{"formula": "trigonal Mg4Sb2O9", "sg": "#165", "xc": "r2SCAN", "density [g/cm^3]": 4.98, "energy relative to competing phases [meV/atom]": -13, "crystal binding energy relative to isolated atoms [eV per atom]": 4.87}
{"formula": "CuFeCl4", "sg": "P-42c", "xc": "r²SCAN+U+rVV10", "average volume per atom [Å³/atom]": 23.5}
{"formula": "K2ZnSi", "sg": "Cmcm", "xc": "r2SCAN", "theoretical smallest direct band-gap energy E_g,dir [eV]": 0.78}
{"formula": "CaSn2F6", "sg": "P42/m", "xc": "PBE", "average volume per atom [Å³/atom]": 28.2, "measured": "CaSn2F6 (P-1): volume 16.73 Å³/atom (diffraction)"}
{"formula": "triclinic Mn4Co2GaAl", "sg": "#1", "xc": "r2SCAN", "E_f [eV per atom]": -0.18}
{"formula": "trigonal Ba2NiWO6", "sg": "#164", "xc": "r²SCAN+U", "average volume per atom [Å³/atom]": 14.6, "measured": "Ba2NiWO6 (Fm-3m): volume 13.12 Å³/atom (diffraction)"}
{"formula": "cubic Ni3Ga3Ge4", "sg": "#229", "case": "spin-restricted", "xc": "r2SCAN", "density [g/cm^3]": 7.55, "crystal binding energy relative to isolated atoms [eV per atom]": 3.93, "electronic DOS g(E_F) [per eV per atom]": 0.292}
{"formula": "tetragonal LaOsP", "sg": "#129", "case": "spin-restricted", "xc": "PBE", "E_f [eV per atom]": -0.82}
{"formula": "Al2AsP", "sg": "P-4m2", "xc": "r2SCAN", "average volume per atom [Å³/atom]": 21.7}
{"formula": "hexagonal Ag3F2", "sg": "#193", "xc": "HSE06", "density [g/cm^3]": 7.87}
{"formula": "monoclinic KGdSiS4", "sg": "#4", "xc": "r2SCAN", "average volume per atom [Å³/atom]": 25.1}
{"formula": "Mg3FeO4", "sg": "C2/m", "xc": "r²SCAN+U", "density [g/cm^3]": 4.19, "energy relative to competing phases [meV/atom]": 11}
{"formula": "Na2CuV2F14", "sg": "C2", "xc": "r²SCAN+U+rVV10", "density [g/cm^3]": 3.32, "energy relative to competing phases [meV/atom]": 24}
{"formula": "D019 V3Sn", "sg": "#194", "xc": "PBE", "magnetic moment per atom [μ_B/atom]": 0.00}
{"formula": "tetragonal Na2Cd4S5", "sg": "#82", "xc": "r²SCANh", "magnetic moment per atom [μ_B/atom]": 0.00}
{"formula": "tetragonal BaAl2Se4", "sg": "#97", "xc": "r2SCAN", "bulk modulus B_0 [GPa]": 31}
{"formula": "hexagonal MgNi3B2", "sg": "#191", "xc": "r2SCAN", "density [g/cm^3]": 6.08, "energy relative to competing phases [meV/atom]": 87, "crystal binding energy relative to isolated atoms [eV per atom]": 4.98, "electronic DOS g(E_F) [per eV per atom]": 0.41}
{"formula": "tetragonal AgPN2", "sg": "#122", "xc": "r²SCAN+rVV10", "average volume per atom [Å³/atom]": 10.9}
{"formula": "LiScSiO4", "sg": "I-4", "xc": "r2SCAN", "magnetic moment per atom [μ_B/atom]": 0.00}
{"formula": "orthorhombic ZnMoO4", "sg": "#20", "xc": "r2SCAN", "E_f [eV per atom]": -1.94, "measured": "ZnMoO4 (P-1): formation enthalpy -1139.7 kJ/mol, or -1.9687 eV/atom"}
{"formula": "orthorhombic Rb3YP2", "sg": "#72", "xc": "HSE06", "theoretical smallest direct band-gap energy E_g,dir [eV]": 1.41}
{"formula": "Mg3Zr5Ni2Cd2", "sg": "F-43m", "xc": "the learned potential PET-OMATPES, at its own relaxed structure and not DFT's", "volume V after geometry optimisation with a machine-learned force field [Å³/atom]": 20.45, "E_f (MLIP energies, MLIP-relaxed geometries) [eV per atom]": -0.214, "energy relative to competing phases from a machine-learning potential at its own optimized geometries [meV/atom]": 20}
{"formula": "tetragonal Cs2RbAlBr6", "sg": "#87", "xc": "r²SCAN+rVV10", "magnetic moment per atom [μ_B/atom]": 0.00}
{"formula": "tetragonal Be4MnN4F", "sg": "#82", "case": "transition: Curie", "xc": "r²SCAN linear response", "paramagnetic Curie temperature θ_p from linear-response theory [K]": 79, "spin-wave bandwidth (linear response) [meV]": 46, "spin-wave stiffness D from linear response [meV Å²]": 72}